Simulation summary

According to LDA, tetragonal Ni1 Ru1 in P4/mmm, #123 (in the unit cell of NiFe) has a net moment of 0.00 μB/atom.
According to PBE, monoclinic Ge1 Pb4 Se3 Te2 in Cm, #8 (in the unit cell of Pb₄SnSe₃Te₂) (remark: without LO-TO splitting) has a top optical phonon of 171 cm-1.
According to r2SCAN, orthorhombic O5 Ta1 V1 in Pnma, #62 has a net moment of 0.00 μB/atom.
According to PET-MAD-S 1.6 (machine-learned potential), trigonal Cd2 S1 Se1 in P3m1, #156 has a bulk modulus of 54 GPa.
At the PW91 level, MnFe3 in Pmm2 (+1.6% biaxial strain in the (010) plane, other dimensions held) shows a theoretical band gap of 0.00 eV.
At the GW (G₀W₀@PBEsol) level, trigonal Al3 Ga2 N6 Y1 in P3m1, #156 (-2.4% isotropic strain within the (0001) plane) shows a theoretical smallest direct gap of 1.701 eV.
According to LDA, B2 AuZn in Pm-3m (at 15 GPa) has a volume of 13.8 Å³/atom. In experiments on AuZn (Pm-3m) at ambient pressure, the volume is 15.58 Å³/atom (diffraction).
At the PET-OMat-S (machine-learned potential) level, orthorhombic Au3 Cu3 Sn2 in Amm2, #38 shows a lowest optical phonon at the zone centre (negative if imaginary) of 20.36 cm⁻¹.